Computed values

Crystal; Space group; System; Theory; Remark; Result; expt.
Hf4Co7Ge6; Im-3m; neutral Hf_Co center (6-fold site), supercell size: 34 atoms, reference: pure elements; PET-OMat-S (machine-learned potential); -; defect formation enthalpy ΔH_f 1.31 eV; -
Hg3Li; P6_3/mmc; -; PBE; -; V/N 22.5 A^3/atom; -
TiTaSi4; Amm2; (010) surface, 5.3 Å thick film; PBEsol; -; E_vac − E_F 4.67 eV; -
Li4Zn4As3P; P-43m; -; PBE; -; cell parameter a 5.916 Å; -
Sc4InN5; Immm; (010) surface, 9.0 Å thick film; r2SCAN+rVV10; doubtful: it includes the strain energy of another functional's geometry; surface energy 1.48 J/m2; -
AgP2BiSe6; R-3; sheet, 1 ML; PBE+D3(BJ); -; calculated E_gap 1.47 eV; bulk AgP2BiSe6 (R-3): band gap 1.4 eV (powder, 295 K, diffuse reflectance)
WMoSe2Te2; Pm; -; optB88-vdW; -; calculated smallest direct gap 1.126 eV; -
AgAl; R-3m; (11-20) surface, 8.9 Å thick film; PW91; doubtful: it includes the strain energy of another functional's geometry; surface energy 0.81 J/m2; -
Cd2SSe; P3m1; (11-20) surface, 4.3 Å thick film; PBEsol+D3(BJ); doubtful: it includes the strain energy of another functional's geometry; surface energy 0.47 J/m2; -
Cr2Tl; I4/mmm; -; r2SCAN; -; "average DOS within approximately ±0.2 eV of the Fermi level 0.785 states/eV per atom; average Fermi velocity 3.504 10⁵ m/s"; -
baddeleyite-type NbNO; P21/c; (010) surface, 7.5 Å film; HSE06@PBE; -; CBM depth below vacuum 1.91 eV; -
hcp lanthanum; -; (0001) surface, 18.2 Å thick film; PBE+D3(BJ); -; E_vac − E_F 3.19 eV; La (α, hexagonal, P63/mmc): work function 3.5 eV
HZO (HfZrO4); Pmmn; (100) surface, 3.6 Å thick film; PET-OMat-S (machine-learned potential); -; surface energy 0.84 J/m2; -
TaNbN; P4/nmm; (100) surface, 6.3 Å thick film; r2SCAN; -; calculated E_gap 0.00 eV; -
W2MoSi6; Fmmm; -; SevenNet-0 (machine-learned potential); -; V/N 13.7 A^3/atom; -
WMoSe4; Pmma; sheet, 4 layers; PBE+D3(BJ); -; cleavage energy E_cl 0.60 J/m2; -